Computed values

1. Au4NCl (I-4m2), at 8 GPa: DFT (r2SCAN) DOS within ~0.2 eV of EF 0.167 states/eV per atom
2. ZrSSe (P2/m): r2SCAN+D3(BJ) average volume per atom 24 A^3/atom
3. O2Sn (P6_222, no. 180): DFT-LDA CBM effective mass 0.40 m0 [experimental value: O2Sn (P42/mnm): electron mass 0.3 m_e (density-of-states)]
4. ordered Hf0.5Zr0.5Cl4 (P2, no. 3), +1% equibiaxial strain in (001): PBE0@PBE computed band-gap energy 6.0 eV
5. RuCu2Co2 (I4/mmm): r2SCAN+rVV10 (remark: doubtful: it includes the strain energy of another functional's geometry) formation energy per atom 0.2 eV per atom
6. AsCsFe2Si (I4mm, no. 107), ferromagnetically ordered: DFT (PBE) computed band-gap energy 0.0 eV
7. MgS4SeZn4 (R3m, no. 160), +4.5% strain along [0001], no Poisson relaxation: DFT (PBE) hole conductivity effective mass (directional harmonic mean) 0.569 m0, total energy per atom referenced to zero strain 15.16 meV/atom, uniaxial stress (+ tensile, − compressive) 5.038 GPa
8. ReMn2Si (Fm-3m): DFT-LDA (remark: without LO-TO splitting) highest phonon wavenumber at q = 0 (without LO–TO splitting) 336 1/cm
9. Na2Se4SiZn (P-3m1, no. 164): PBE+D3(BJ) (remark: doubtful) DOS within ~0.2 eV of EF 0.459 states/eV per atom
10. C2SiW (R3m, no. 160): DFT-LDA DOS within ~0.2 eV of EF 0.391 states/eV per atom, ⟨vF⟩ 3.427 10⁵ m/s
11. AlBN2 (P-4m2), +1% biaxial strain in the (100) plane: HSE06@PBE computed band-gap energy 4.4 eV
12. scheelite-type KTcO4 (I41/a), at 12 GPa: DFT (r2SCAN) average volume per atom 13 A^3/atom [experimental value: KTcO4 (I41/a) at ambient pressure: volume 16.99 Å³/atom (diffraction)]